DFT results

| formula | space group | system | experiment | theory | theoretical energy gap [eV] |
|---|---|---|---|---|---|
| trigonal ZrPbPtS6 | #156 | keeping the ZrSnPtS6 lattice | - | r²SCAN+rVV10 | 0.45 |
| tetragonal Nb2Au | #140 | - | - | rev-vdW-DF2 | 0.00 |
| zinc blende magnesium selenide | #216 | -1.5% equibiaxial strain in (001) | unstrained MgSe (zinc blende, F-43m): band gap 4.05 eV (300 K) | PBEsol | 2.52 |
| hexagonal Sn3Cu2In | #187 | - | - | LDA | 0.00 |
| tetragonal Cu2CdSnSe4 (copper cadmium tin selenide) | #121 | keeping the Cu2ZnSnSe4 lattice | unstrained Cu2CdSnSe4 (I-42m): band gap 0.96 eV | HISS | 1.18 |
| monoclinic Cd2HgSe3 | #9 | - | - | HSE06 | 0.92 |
| rhombohedral Sr3Zn3BiAs2H3 | #146 | external pressure of 2.5 GPa | - | rev-vdW-DF2 | 0.99 |
| tetragonal K2HgSnTe4 | #121 | keeping the Rb2HgSnTe4 lattice | - | LDA | 0.26 |
| hexagonal ordered Ge0.5Si0.5C | #187 | [1-100] axis strained by +1.5%, remaining dimensions unchanged | - | r²SCAN+D3(BJ) | 1.72 |
| cubic NiCuAs | #216 | - | - | HSE06 | 0.00 |
| monoclinic Zn3PI3 | #6 | [100] axis strained by -3.6%, remaining dimensions unchanged | - | HSE03 | 2.84 |
| rhombohedral CdB2SiO6 | #148 | - | - | HSE06 | 6.11 |